First-principles data

1. gamma-LiFeO2: r2SCAN lattice constant a 4.076 Å, lattice constant c 8.554 Å, density 4.431 g/cm³, mean distance to the nearest neighbour 2.024 Å, shortest distance between two atoms 2.018 Å [measured: a = 4.047, c = 8.749 Å (X-ray powder diffraction); LiFeO2 (cubic, Fm-3m): density = 4.368 g/cm³ (single crystal)]
2. CaBi2TiO6 in R3: r2SCAN lattice constant a 5.799 Å, lattice constant c 14.52 Å
3. InGa3As4 in P3m1: r2SCAN lattice constant a 4.071 Å, lattice constant c 13.46 Å
4. cubic perovskite SrFeO3 in Pm-3m, cubic, Fe-site Al (Al(Fe)), 1 in every 8 substituted: r2SCAN lattice constant a 3.815 Å, mean distance from the doped site to its 6 nearest neighbours 1.932 Å, change in volume per atom -0.877 %
5. Pd-Cu-Al compound Pd2CuAl in I4/mmm, tetragonal, Pd-site Fe (Fe(Pd)), dopant: Fe, 6.25%: PBEsol lattice constant a 3.978 Å, lattice constant c 6.733 Å, mean distance from the doped site to its 12 nearest neighbours 2.642 Å, change in volume per atom -0.596 %
6. indium gallium aluminum antimonide In4GaAlSb6 in C2, monoclinic: r2SCAN lattice constant a 8.093 Å, lattice constant b 24.25 Å, lattice constant c 3.216 Å, β of the conventional cell 90.29 °
7. CsCl-type SmTl: PBEsol lattice constant a 3.875 Å, density 10.13 g/cm³, mean distance to the nearest neighbour 3.356 Å, shortest distance between two atoms 3.356 Å [measured: a = 3.813 Å (CsCl type, 298 K)]
8. titanium tungsten carbide Ti2W2C3 in R3m, rhombohedral: r2SCAN lattice constant a 3.049 Å, lattice constant c 29.61 Å
9. Pd2AuBi4 in R-3m: r2SCAN lattice constant a 4.592 Å, lattice constant c 28.84 Å, density 11.78 g/cm³, mean distance to the nearest neighbour 2.850 Å, shortest distance between two atoms 2.789 Å
10. hafnium tantalum niobium carbide HfTa2NbC4 in Pmm2, orthorhombic: r2SCAN lattice constant a 3.183 Å, lattice constant b 4.510 Å, lattice constant c 6.379 Å
11. BaAgF6 in C2/m: r2SCAN lattice constant a 6.611 Å, lattice constant b 7.629 Å, lattice constant c 4.825 Å, density 5.035 g/cm³, mean distance to the nearest neighbour 2.073 Å, mean distance from Ag to its 6 nearest neighbours 1.991 Å
12. cobalt silicide CoSi4 in I4/mmm, tetragonal, Si-site Ge (Ge(Si)), 1 in every 20 substituted: r2SCAN lattice constant a 3.731 Å, lattice constant c 10.08 Å, mean distance from the doped site to its 8 nearest neighbours 2.573 Å, change in volume per atom 0.764 %
13. Ge5Si2C9 in P1, triclinic: r2SCAN lattice constant a 2.852 Å, lattice constant b 6.034 Å, lattice constant c 11.05 Å
14. gallium selenide GaSe, Se-site Cl (Cl(Se)) in a sheet, 1 in every 18 substituted: r2SCAN lattice constant a 3.781 Å, height between the outermost atoms 4.779 Å, mean distance from the doped site to its 3 nearest neighbours 2.538 Å, change in area per atom 0.617 %
15. BaCaPb in Pnma, Sn substituting for Pb, 1 in 8: r2SCAN lattice constant a 8.938 Å, lattice constant b 5.357 Å, lattice constant c 9.720 Å, mean distance from the doped site to its 9 nearest neighbours 3.563 Å, change in volume per atom -0.248 %
16. Ga5BAs6 in P1, triclinic: r2SCAN lattice constant a 3.904 Å, lattice constant b 6.783 Å, lattice constant c 10.33 Å
17. Ga2Ge2O7 in P2_1/c, monoclinic: HSE06 lattice constant a 4.989 Å, lattice constant b 9.716 Å, lattice constant c 5.615 Å
18. Au-Ag-In compound AuAgIn4 in P4/mmm, tetragonal, Ag-site Li (Li(Ag)), 1 in every 4 substituted: r2SCAN lattice constant a 4.637 Å, lattice constant c 6.620 Å, mean distance from the doped site to its 8 nearest neighbours 2.806 Å, change in volume per atom -0.580 %
19. hcp Y in P6_3/mmc, hexagonal: r2SCAN lattice constant a 3.684 Å, lattice constant c 5.688 Å [measured: a = 3.65, c = 5.73 Å (hcp, 298 K)]
20. Sr2SnO4 in P42/ncm, P substituting for Sn, 1 in 4: r2SCAN lattice constant a 5.660 Å, lattice constant c 12.53 Å, mean distance from the doped site to its 6 nearest neighbours 1.771 Å, change in volume per atom -3.611 %
21. iridium cobalt germanide IrCoGe2 in Fm-3m, cubic, Ge-site In (In(Ge)), 1 in every 16 substituted: r2SCAN lattice constant a 6.055 Å, mean distance from the doped site to its 8 nearest neighbours 2.710 Å, change in volume per atom 1.236 %
22. La-Pd-Au-In compound LaPdAuIn in R3m, rhombohedral, Au-site Cd (Cd(Au)), 1 in every 8 substituted: r2SCAN lattice constant a 4.766 Å, lattice constant c 14.26 Å, mean distance from the doped site to its 10 nearest neighbours 3.132 Å, change in volume per atom 0.932 %
23. beta-Y2Si2O7, Si-site Cr (Cr(Si)), dopant: Cr, 16.7%: HSE06 lattice constant a 6.862 Å, lattice constant b 9.032 Å, lattice constant c 4.784 Å, mean distance from the doped site to its 4 nearest neighbours 1.751 Å, change in volume per atom 1.366 %
24. beryllium zinc telluride BeZnTe2 in Cm, monoclinic: r2SCAN lattice constant a 13.77 Å, lattice constant b 4.154 Å, lattice constant c 7.230 Å
25. cobalt ruthenium phosphide CoRuP2 in P2_1/m, monoclinic: r2SCAN lattice constant a 5.194 Å, lattice constant b 3.329 Å, lattice constant c 5.798 Å
26. ordered Zn0.25Cd0.75Se in P-43m, cubic, Zn-site vanadium, 1 in every 4 substituted: r2SCAN lattice constant a 6.037 Å, mean distance from the doped site to its 4 nearest neighbours 2.516 Å, change in volume per atom 0.786 %
27. YPd6Cu6 in C2/m, Au substituting for Pd (site 3 of 3), 1 in 12: r2SCAN lattice constant a 9.880 Å, lattice constant b 8.772 Å, lattice constant c 4.962 Å, mean distance from the doped site to its 14 nearest neighbours 2.870 Å, change in volume per atom 0.712 %
28. Ga7BAs4Sb4 in P1, Si substituting for As (site 1 of 4), 1 in 8: r2SCAN lattice constant a 4.060 Å, lattice constant b 7.061 Å, lattice constant c 14.30 Å, mean distance from the doped site to its 4 nearest neighbours 2.374 Å, change in volume per atom -0.474 %
29. GaAl3B2P6 in C2, monoclinic, P-site Ge (Ge(P)) (next to 2 Al and 2 B), 1 in every 18 substituted: r2SCAN lattice constant a 5.099 Å, lattice constant b 16.12 Å, lattice constant c 5.101 Å, mean distance from the doped site to its 4 nearest neighbours 2.301 Å, change in volume per atom 0.578 %
30. lithium platinum hydride Li2PtH6 in Fm-3m, cubic: r2SCAN lattice constant a 6.691 Å [measured: a = 6.768 Å (295 K, powder X-ray diffraction)]
31. hafnium tin platinum sulfide HfSnPt2S8 in P1, triclinic: r2SCAN+D3(BJ) lattice constant a 3.592 Å, lattice constant b 6.105 Å, lattice constant c 11.82 Å
32. thortveitite (Sc2Si2O7) in C2/m, monoclinic: PBEsol lattice constant a 6.479 Å, lattice constant b 8.488 Å, lattice constant c 4.696 Å [measured: a = 6.503, b = 8.498, c = 4.682 Å (structure refinement, on the paper's own axes)]